| formula | space group | case | method | remark | result | experiment |
|---|---|---|---|---|---|---|
| CuPtMn₂ | F4̄3m, cubic | - | DFT-PBEsol | not the ground state | magnetization M 1.8 μB per atom | - |
| MoSeS | P3̄m1, trigonal | biaxially strained by +3.6% in the (0001) plane | PET-MAD-S 1.6+D3(BJ) (machine-learned potential) | - | energy difference ΔE with respect to the unstrained lattice 31.15 meV per atom; avg. in-plane stress (+ = tension) 6.894 GPa | - |
| antifluorite Rb₂S | - | biaxially strained by -3% in the (001) plane | DFT (LDA) | - | V/N 34 Å3/atom | unstrained Rb2S (Fm-3m): volume 37.31 Å³/atom (diffraction) |
| CoPt₂RuSi₄ | Pm, monoclinic | - | DFT-r2SCAN | - | magnetization M 0.0 μB per atom | - |
| ordered W₀.₅Mo₀.₅S₂ | - | nanosheet, biaxial strain ε∥ = +0.5% | DFT-PBE | - | IP 5.8 eV | - |
| 2H-GaP | - | - | DFT-PBEsol | - | computed energy band gap 1.3 eV | GaP (P63mc): band gap 2.19 eV (nanostructure, film, 10 K, photoluminescence excitation) |
| ordered AgCl₀.₂₅I₀.₇₅ | P3m1, trigonal | [112̄0] axis strained uniaxially by -1% | PBE0@PBE | - | computed smallest direct gap 2.802 eV | - |
| paraelectric LiNbO₃ | - | biaxially strained by +1% in the (0001) plane | DFT-PBE | - | energy difference ΔE with respect to the unstrained lattice 1.536 meV per atom; avg. in-plane stress (+ = tension) 2.573 GPa | - |
| alpha-Nb₂C | Pnma, orthorhombic | [010] axis strained uniaxially by +1.6% | DFT-PBEsol | - | length of lattice vector a 10.81 Å; unit cell dimension b 3.117 Å; unit-cell edge length c 4.922 Å; density ρ 7.925 g/cm3; nearest-neighbor distance averaged over all atoms 2.175 Å; minimum distance from Nb to its nearest neighbors 2.175 Å | unstrained Nb2C (hexagonal): density 7.8 g/cm³ (298 K) |
| BiPSe₄ | Cmcm, orthorhombic | - | DFT-PBEsol | - | computed energy band gap 0.2 eV | - |
| P₂O₃ | Fd3̄m, cubic | - | r2SCAN+D3(BJ) | - | electron effective mass 2.72 m_e | - |
| cubic CsPbF₃ | Pm3̄m, cubic | [111] axis strained uniaxially by -0.5% | DFT-PBE | - | V/N 23 Å3/atom | unstrained CsPbF3 (Pm-3m): volume 21.77 Å³/atom (diffraction) |
| InGa₅P₃As₃ | P3m1, trigonal | - | GFN1-xTB (tight binding) | without LO-TO splitting | top zone-centre optical mode 356 1/cm | - |
| FeSi-type RuSi | - | - | DFT-PBE | - | Poisson's ratio from the Hill-averaged bulk and shear moduli 0.291; isotropic aggregate VP 6.506 km s⁻¹; transverse sound velocity vt of the polycrystalline aggregate 3.529 km s⁻¹; elastic-constant Debye temperature TD 495.2 K | - |
| ZnTiIr₂ | Fm3̄m, cubic | biaxially strained by -2.4% in the (111) plane | DFT-r2SCAN | without LO-TO splitting | top zone-centre optical mode 279 1/cm | - |
| W₂MoReSe₈ | Pm, monoclinic | - | PBE+D3(BJ) | - | N(E) within ~0.4 eV of EF 0.298 states/eV per atom | - |
| Al₂NP | P3m1, trigonal | - | DFT-r2SCAN | doubtful | elastic stiffness coefficient c44 59.03 GPa; Poisson's ratio from the Hill-averaged bulk and shear moduli 0.276; Vickers hardness HV from an empirical formula 9.808 GPa; isotropic aggregate VP 8.736 km s⁻¹; transverse sound velocity vt of the polycrystalline aggregate 4.860 km s⁻¹; elastic-constant Debye temperature TD 654.3 K | - |
| Zr₂HfTaGe₄ | Pmmm, orthorhombic | biaxially strained by -1% in the (010) plane | PET-OMAD-S (machine-learned potential) | - | energy difference ΔE with respect to the unstrained lattice 3.923 meV per atom; avg. in-plane stress (+ = tension) -3.584 GPa | - |
| gaspéite (NiCO₃) | - | ferromagnetic (101̄0) planes stacked antiferromagnetically | DFT-r2SCAN | - | magnetization M 0.0 μB per atom | - |
| AuH₄CoO₄ | P1̄, triclinic | - | optB86b-vdW | - | magnetization M 0.2 μB per atom | - |
| GaPN2O | Cm | +3% biaxial strain in the (001) plane | SevenNet-0 (machine-learned potential) | - | energy difference ΔE with respect to the unstrained lattice 20.49 meV per atom; avg. in-plane stress (+ = tension) 8.355 GPa | - |
| CdMnSe₂ | I4₁/amd, tetragonal | - | r2SCAN+rVV10 | doubtful: it includes the strain energy of another functional's geometry | formation energy from the elements -0.8 eV atom⁻¹ | - |
| NiCo₂B | Pnma, orthorhombic | - | PET-OMat-S (machine-learned potential) | - | V/N 9 Å3/atom | - |
| SiNb₂N₃ | P3̄m1, trigonal | - | DFT-r2SCAN | - | computed energy band gap 0.0 eV | - |
| ReMoSe₄ | P3̄m1, trigonal | - | LDA (VWN) | - | N(E) within ~0.4 eV of EF 0.464 states/eV per atom | - |
| WMo3N4 | C2/m | - | DFT-PBE | - | minimum distance from Mo to its nearest neighbors 2.183 Å; first-shell Mo bond distance (max.) 2.191 Å | - |
| Li₄Co₃TeO₈ | R3̄m, rhombohedral | - | PBE+U | - | computed Eg sampled on the k-grid (possibly larger than the full-zone gap, set to 0 when less than 0.1 eV) 0.85 eV | - |
| ordered Cd₀.₅Zn₀.₅Te | P4̄m2, tetragonal | biaxially strained by -1.2% in the (110) plane | DFT-PBE | - | directional harmonic mean hole mass ⟨1/mh*⟩⁻¹ 0.174 m_e; energy difference ΔE with respect to the unstrained lattice 1.343 meV per atom; avg. in-plane stress (+ = tension) -0.539 GPa | - |
| ordered CdS₀.₅Se₀.₅ | P3m1, trigonal | biaxially strained by +1.5% in the (112̄0) plane | DFT-PBEsol | - | ε⊥ (normal to the (112̄0) plane) -1.621 % | - |
| LaPd₂Ge₂ | I4/mmm, tetragonal | - | DFT-PBEsol | - | formation energy from the elements -0.9 eV atom⁻¹ | - |
| ordered ReSe₁.₂₅Te₀.₇₅ | P3m1, trigonal | - | PBE+D3(BJ) | doubtful | maximum site-projected spin moment 0.221 Bohr magnetons | - |
| PbCaFeBiO₆ | F4̄3m, cubic | - | DFT-r2SCAN | doubtful | V/N 13 Å3/atom | - |